Compound, Space group, Case, Functional, Remark, Result, lab value
Mg2Cd3ZnTe6, C222, -0.5% uniaxial strain along [100], r²SCAN, -, lattice parameter a 6.425 Å; b 19.41 Å; lattice parameter c 6.448 Å; mass per unit volume 5.026 g/cm^3; average nearest-neighbor distance ⟨dNN⟩ 2.751 Å; shortest Te–neighbor distance in the first coordination shell 2.668 Å, -
monoclinic C2Ge2PbSi3, Cm, +1% biaxial strain parallel to (001), GGA-PBEsol, -, lattice parameter a 11.07 Å; b 3.111 Å; lattice parameter c 8.572 Å; mass per unit volume 5.278 g/cm^3; average nearest-neighbor distance ⟨dNN⟩ 2.105 Å; shortest Si–neighbor distance in the first coordination shell 1.846 Å, -
trigonal AlAs2Ga5P4, P3m1, -, GGA-PBE, -, lattice parameter a 3.948 Å; lattice parameter c 19.64 Å; mass per unit volume 4.068 g/cm^3; average nearest-neighbor distance ⟨dNN⟩ 2.375 Å; shortest Al–neighbor distance in the first coordination shell 2.421 Å; maximum first-shell Al–neighbour separation r_max 2.533 Å, -
monoclinic Al3As7Ga4, Cm, -1.2% biaxial strain parallel to (100), LDA, -, lattice parameter a 13.30 Å; b 3.942 Å; lattice parameter c 11.80 Å; mass per unit volume 4.771 g/cm^3; average nearest-neighbor distance ⟨dNN⟩ 2.421 Å; shortest As–neighbor distance in the first coordination shell 2.417 Å, -
monoclinic ordered WS1.25Te0.75, Cm, -1.2% biaxial strain parallel to (100), PBE+D3(BJ), -, lattice parameter a 26.62 Å; b 3.241 Å; lattice parameter c 5.550 Å; mass per unit volume 8.988 g/cm^3; average nearest-neighbor distance ⟨dNN⟩ 2.475 Å; shortest W–neighbor distance in the first coordination shell 2.384 Å, -
hexagonal Ge6MgMn6, P6/mmm, -, GGA-PBE, -, lattice parameter a 5.161 Å; lattice parameter c 8.063 Å, "a = 5.203, c = 8.091 Å (X-ray powder diffraction)"
ZrTi3Si4, Pm, -, GGA-PBE, -, lattice parameter a 5.099 Å; b 3.687 Å; lattice parameter c 6.672 Å; mass per unit volume 4.596 g/cm^3; average nearest-neighbor distance ⟨dNN⟩ 2.518 Å; conventional unit cell angle β 90.62 degrees, -
cubic Mg2Pb, Fm-3m, -, GGA-PBEsol, -, lattice parameter a 6.831 Å; mass per unit volume 5.330 g/cm^3; average nearest-neighbor distance ⟨dNN⟩ 2.958 Å, "a = 6.836 Å (antifluorite, 298 K), density 5.1 g/cm³ (antifluorite)"
MnCoNi6, P4/mmm, +2% uniaxial strain along [001], GGA-PBEsol, -, lattice parameter a 3.461 Å; lattice parameter c 7.143 Å; mass per unit volume 9.044 g/cm^3; average nearest-neighbor distance ⟨dNN⟩ 2.447 Å; shortest Co–neighbor distance in the first coordination shell 2.447 Å; maximum first-shell Co–neighbour separation r_max 2.458 Å, -
tetragonal AlN4Sc2Y, I4/mmm, -, GGA-PBEsol, -, lattice parameter a 4.567 Å; lattice parameter c 8.779 Å; mass per unit volume 4.750 g/cm^3; average nearest-neighbor distance ⟨dNN⟩ 2.142 Å; shortest Sc–neighbor distance in the first coordination shell 2.195 Å; maximum first-shell Sc–neighbour separation r_max 2.290 Å, -
trigonal ordered Na0.75Li0.25S, P-3m1, -2.4% biaxial strain parallel to (0001), GGA-PBEsol, -, lattice parameter a 4.270 Å; lattice parameter c 9.851 Å; mass per unit volume 2.180 g/cm^3; average nearest-neighbor distance ⟨dNN⟩ 2.466 Å; shortest Na–neighbor distance in the first coordination shell 2.691 Å; maximum first-shell Na–neighbour separation r_max 2.881 Å, -
orthorhombic AlBa4FeNb2O12, Amm2, +1.5% strain applied along the [010] axis, GGA-PBE, -, lattice parameter a 8.193 Å; b 8.203 Å; lattice parameter c 8.119 Å; mass per unit volume 6.147 g/cm^3; average nearest-neighbor distance ⟨dNN⟩ 2.127 Å; shortest Ba–neighbor distance in the first coordination shell 2.743 Å, -
monoclinic Cd4MgTe6Zn, Cm, +0.5% biaxial strain parallel to (001), r²SCAN, -, lattice parameter a 15.24 Å; b 4.599 Å; lattice parameter c 12.87 Å; mass per unit volume 5.315 g/cm^3; average nearest-neighbor distance ⟨dNN⟩ 2.772 Å; shortest Zn–neighbor distance in the first coordination shell 2.664 Å, -
triclinic Co2K2O9P2, P-1, -, PBE+U, -, lattice parameter a 5.101 Å; b 6.407 Å; lattice parameter c 8.148 Å, -
trigonal BInSb2, P3m1, -, GGA-PBEsol, -, lattice parameter a 4.043 Å; lattice parameter c 7.150 Å; mass per unit volume 6.056 g/cm^3; average nearest-neighbor distance ⟨dNN⟩ 2.429 Å, -
monoclinic ordered Hf0.5Ti0.5O2, P2/c, -1% strain applied along the [001] axis, GGA-PBE, -, lattice parameter a 4.795 Å; b 5.621 Å; lattice parameter c 5.030 Å; mass per unit volume 7.119 g/cm^3; average nearest-neighbor distance ⟨dNN⟩ 1.940 Å; shortest Ti–neighbor distance in the first coordination shell 1.896 Å, unstrained Hf0.5Ti0.5O2 (Pbcn): density 7.21 g/cm³
orthorhombic BPS4, I222, -, r2SCAN+D3(BJ), -, lattice parameter a 5.233 Å; b 5.603 Å; lattice parameter c 8.821 Å; mass per unit volume 2.183 g/cm^3; average nearest-neighbor distance ⟨dNN⟩ 1.951 Å; shortest P–neighbor distance in the first coordination shell 2.038 Å, "a = 5.25, b = 5.6, c = 9.04 Å (diffraction, on the paper's own axes), density 1.98 g/cm³ (α, orthorhombic, experimental, not X-ray)"
monoclinic ordered K0.8Na0.2Cl, C2/m, -2% biaxial strain parallel to (001), GGA-PBE, -, lattice parameter a 14.32 Å; b 4.303 Å; lattice parameter c 10.94 Å; mass per unit volume 2.016 g/cm^3; average nearest-neighbor distance ⟨dNN⟩ 3.023 Å; shortest K–neighbor distance in the first coordination shell 3.082 Å, -
rhombohedral Fe3Li3NbO8, R-3m, -0.75% strain applied along the [0001] axis, GGA-PBE, -, lattice parameter a 6.036 Å; lattice parameter c 14.80 Å; mass per unit volume 4.367 g/cm^3; average nearest-neighbor distance ⟨dNN⟩ 2.054 Å; shortest Nb–neighbor distance in the first coordination shell 1.994 Å; maximum first-shell Nb–neighbour separation r_max 1.994 Å, -
tetragonal ordered Sc0.75In0.25N, I4/mmm, -, GGA-PBEsol, -, lattice parameter a 4.511 Å; lattice parameter c 9.057 Å; mass per unit volume 5.509 g/cm^3; average nearest-neighbor distance ⟨dNN⟩ 2.226 Å; shortest N–neighbor distance in the first coordination shell 2.176 Å; maximum first-shell N–neighbour separation r_max 2.353 Å, -
orthorhombic Al2Ni, Immm, -, GGA-PBE, -, lattice parameter a 3.108 Å; b 3.263 Å; lattice parameter c 7.994 Å; mass per unit volume 4.614 g/cm^3; average nearest-neighbor distance ⟨dNN⟩ 2.551 Å; shortest Ni–neighbor distance in the first coordination shell 2.585 Å, -
orthorhombic K4O5Sb2, Amm2, -, GGA-PBE, -, lattice parameter a 6.484 Å; b 3.881 Å; lattice parameter c 18.93 Å; mass per unit volume 3.345 g/cm^3; average nearest-neighbor distance ⟨dNN⟩ 2.252 Å; shortest K–neighbor distance in the first coordination shell 2.671 Å, -
NbSi4C5, Imm2, -, GGA-PBEsol, -, lattice parameter a 3.105 Å; b 15.99 Å; lattice parameter c 4.435 Å; mass per unit volume 4.002 g/cm^3; average nearest-neighbor distance ⟨dNN⟩ 1.900 Å, -
LiInS2, Pna21, -, GGA-PBEsol, -, lattice parameter a 6.895 Å; b 8.043 Å; lattice parameter c 6.482 Å; mass per unit volume 3.434 g/cm^3; average nearest-neighbor distance ⟨dNN⟩ 2.429 Å, "a = 6.874, b = 8.033, c = 6.462 Å (orthorhombic wurtzite-type (beta-NaFeO2 type), Pna21 setting, X-ray diffraction, on the paper's own axes), density 3.52 g/cm³ (single crystal, as-grown, yellowish)"
rhombohedral Sb2Se2Te, R3m, -1% biaxial strain parallel to (0001), PBE+D3(BJ), -, lattice parameter a 4.066 Å; lattice parameter c 28.91 Å; mass per unit volume 6.367 g/cm^3; average nearest-neighbor distance ⟨dNN⟩ 2.900 Å; shortest Te–neighbor distance in the first coordination shell 2.957 Å; maximum first-shell Te–neighbour separation r_max 2.957 Å, "unstrained Sb2Se2Te (R3m): a = 4.112, c = 29.495 Å (diffraction)"
tetragonal FeLaO6Sc2, I-42m, -, GGA-PBEsol, not the ground state, lattice parameter a 5.510 Å; lattice parameter c 7.898 Å; mass per unit volume 5.273 g/cm^3; average nearest-neighbor distance ⟨dNN⟩ 2.086 Å, -
orthorhombic O8SnTi2Zr, Pmm2, -, GGA-PBEsol, -, lattice parameter a 3.452 Å; b 3.489 Å; lattice parameter c 10.45 Å; mass per unit volume 5.721 g/cm^3; average nearest-neighbor distance ⟨dNN⟩ 1.971 Å; shortest Sn–neighbor distance in the first coordination shell 2.010 Å, -
trigonal SSe2Zn3, P-3m1, 3 GPa, GGA-PBEsol, -, lattice parameter a 3.615 Å; lattice parameter c 8.954 Å; mass per unit volume 6.329 g/cm^3; average nearest-neighbor distance ⟨dNN⟩ 2.549 Å; average Zn-site bond length (6 nearest neighbors) 2.566 Å, -
InCu7O4, C2/m, +0.75% biaxial strain in the (001) plane, GGA-PBEsol, -, lattice parameter a 6.330 Å; b 5.956 Å; lattice parameter c 9.015 Å; mass per unit volume 6.206 g/cm^3; average nearest-neighbor distance ⟨dNN⟩ 1.877 Å; shortest Cu–neighbor distance in the first coordination shell 1.814 Å, -
orthorhombic CuGaO2, Cmc21, -, rev-vdW-DF2, -, lattice parameter a 3.201 Å; b 5.859 Å; lattice parameter c 9.995 Å; mass per unit volume 5.855 g/cm^3; average nearest-neighbor distance ⟨dNN⟩ 1.888 Å; shortest O–neighbor distance in the first coordination shell 1.837 Å, CuGaO2 (R-3m): density 6.034 g/cm³ (X-ray)
rhombohedral CN4Zr5, R-3m, 2 GPa, GGA-PBEsol, -, lattice parameter a 3.234 Å; lattice parameter c 39.49 Å; mass per unit volume 7.302 g/cm^3; average nearest-neighbor distance ⟨dNN⟩ 2.276 Å; shortest N–neighbor distance in the first coordination shell 2.269 Å; maximum first-shell N–neighbour separation r_max 2.314 Å, -
κ-AlCFe3, Pm-3m, -, GGA-PBEsol, -, lattice parameter a 3.713 Å; mass per unit volume 6.702 g/cm^3; average nearest-neighbor distance ⟨dNN⟩ 2.010 Å, a = 3.758 Å (CaTiO3 type)